AgCl6CoRb2 in #225 by DFT-r2SCAN → unit cell dimension a 9.896 Å
TiAu2 in I4/mmm, Ge substituting for Au, 1 in 18 by DFT-r2SCAN → unit cell dimension a 3.417 Å, length of lattice vector c 8.688 Å, avg. dopant–NN distance (10 neighbors) 2.817 Å, relative variation of the volume per atom 0.206 %
Mn5O8 in #166, N substitutional on O (N_O) (3-fold site), 1 in 16 by DFT-PBEsol → unit cell dimension a 5.683 Å, length of lattice vector c 14.39 Å, avg. dopant–NN distance (3 neighbors) 1.872 Å, relative variation of the volume per atom 0.767 %
cobalt arsenide sulfide (CoAsS) in #31 by DFT-r2SCAN → unit cell dimension a 3.466 Å, unit cell dimension b 4.585 Å, length of lattice vector c 5.547 Å, mass density 6.250 g/cc, average distance from each atom to its closest neighbor 2.269 Å, smallest interatomic separation 2.246 Å; vs expt.: CoAsS (cobaltite, Pca21): density 6.33 g/cm³ (natural mineral)
Fe5Si in #123, As substitutional on Si (As_Si), 1 in 4 by DFT-PBEsol → unit cell dimension a 2.809 Å, length of lattice vector c 8.230 Å, avg. dopant–NN distance (8 neighbors) 2.397 Å, relative variation of the volume per atom 1.315 %
CaHK3O8P2 in #12, N substitutional on P (N_P), 1 in 8 by DFT-r2SCAN → unit cell dimension a 9.838 Å, unit cell dimension b 5.696 Å, length of lattice vector c 7.405 Å, avg. dopant–NN distance (4 neighbors) 1.394 Å, relative variation of the volume per atom -0.789 %
Mg5PtZn4 in #123, Al substitutional on Mg (Al_Mg) (next to 6 Mg and 8 Zn), 1 in 20 by DFT-r2SCAN (remark: doubtful: the k-mesh, or the interpolation on it, may be too coarse) → unit cell dimension a 3.225 Å, length of lattice vector c 16.22 Å
GeSe4Sr2 in #40 by DFT-HSE06 → unit cell dimension a 10.39 Å, unit cell dimension b 10.70 Å, length of lattice vector c 7.452 Å; vs expt.: a = 10.284, b = 10.543, c = 7.411 Å (diffraction, on the paper's own axes)
MgP2Zn2 in #164 by DFT-HSE06 → unit cell dimension a 3.944 Å, length of lattice vector c 6.488 Å, mass density 4.123 g/cc, average distance from each atom to its closest neighbor 2.485 Å, smallest interatomic separation 2.415 Å
Ca6Ta6W2N15Cl in R3m by DFT-r2SCAN → unit cell dimension a 6.299 Å, length of lattice vector c 34.13 Å
Mo2Ru2CN in Pm by DFT-r2SCAN → unit cell dimension a 4.920 Å, unit cell dimension b 2.904 Å, length of lattice vector c 5.120 Å
NiRh4Si2 in #166 by DFT-r2SCAN → unit cell dimension a 4.034 Å, length of lattice vector c 19.74 Å